According to LDA (VWN), Al3GaN2P2 in #6 has a calculated Eg^dir of 0.682 eV. At the HSE06@PBE level, Sr2BiTaO6 (strontium bismuth tantalum oxide) in #25 shows a calculated Eg^dir of 3.336 eV. At the PBEsol level, Y2Sc5GaN8 (yttrium scandium gallium nitride) in #123 (+2% biaxial strain in (001), no Poisson relaxation) (remark: doubtful: the gap is so narrow that the bands may be crossed or inverted) shows a calculated Eg^dir of 0.091 eV. According to HSE06@PBE, ZrCl4 in P2/c has a calculated Eg^dir of 5.194 eV. According to PBE0@PBE, Sb2SiWO8 in Pm has a calculated Eg^dir of 4.436 eV. According to GLLB-SC, W2Mo2SeTe7 in Pm (-1% uniaxial strain along [010]) has a calculated Eg^dir of 1.193 eV. According to LDA (VWN), YScAlN3 in Imm2 (at 8 GPa) has a calculated Eg^dir of 0.873 eV. At the PBEsol level, BaCaZr2O6 (barium calcium zirconium oxide) in #123 (using the SrCaZr2O6 cell parameters) shows a calculated Eg^dir of 3.490 eV. In the lab, MgZn2O3 (alloy, P63mc) shows a band gap of 3.99 eV (film, optical transmission). According to PBEsol+D3(BJ), MgZn2O3 (magnesium zinc oxide) in #156 has a calculated Eg^dir of 1.191 eV. According to RPBE, CaIn2P2 (calcium indium phosphide) in #194 (using the SrIn2P2 cell parameters) (remark: doubtful: the gap is so narrow that the bands may be crossed or inverted) has a calculated Eg^dir of 0.111 eV. At the PBE0 level, 1T-hafnium disulfide in #164 (-0.5% equibiaxial strain in (0001)) shows a calculated Eg^dir of 3.393 eV. At the revPBE level, Hf3ZrO8 in P-43m shows a calculated Eg^dir of 4.351 eV. According to PBE, ordered Si0.5Ge2.5N4 in #6 (+3% equibiaxial strain in (001)) has a calculated Eg^dir of 1.785 eV. At the HSE06@PBE level, HfMoO5 (hafnium molybdenum oxide) in #31 (under 4 GPa) shows a calculated Eg^dir of 2.405 eV. In the lab, BaZr0.5Sn0.5O3 (alloy, Pm-3m) shows a band gap of 4.2 eV (UV-vis diffuse reflectance at room temperature). At the HSE06@PBE level, Ba2ZrSnO6 (barium zirconium tin oxide) in #123 shows a calculated Eg^dir of 4.302 eV. At the HSEsol level, a 2D slab of Sc2SeTe2 shows a calculated Eg^dir of 1.986 eV. At the SCAN level, ordered Hf0.5Ti0.5O2 in #65 shows a calculated Eg^dir of 2.542 eV. According to r2SCAN, CdInAlO4 in R3m (at 5 GPa) has a calculated Eg^dir of 1.571 eV. At the HSE06@PBE level, Sn6SiO8 in #186 ([0001] axis strained uniaxially by -0.5%) shows a calculated Eg^dir of 2.605 eV. At the LDA level, ordered CdS0.5Se0.5 in #6 ([100] axis strained uniaxially by -1.5%) shows a calculated Eg^dir of 0.493 eV. In the lab, PbSnO3 (Fd-3m) at ambient pressure shows a band gap of 2.8 eV (powder, UV-vis diffuse reflectance). At the GW (G0W0 from LDA) level, cubic perovskite lead metastannate (under 5 GPa) shows a calculated Eg^dir of 4.679 eV. As measured, unstrained AlP (zincblende, F-43m) has a smallest direct gap of 3.63 eV (4 K, optical). According to GW (G0W0 from PBE), cubic aluminum phosphide (+2% equibiaxial strain in (001)) has a calculated Eg^dir of 3.898 eV. At the LDA level, AlB3N4 in #25 (under 2 GPa) shows a calculated Eg^dir of 2.946 eV. According to SCAN, ordered Hf0.5Zr0.5O2 in #7 ([010] axis strained uniaxially by +1.6%) has a calculated Eg^dir of 4.737 eV.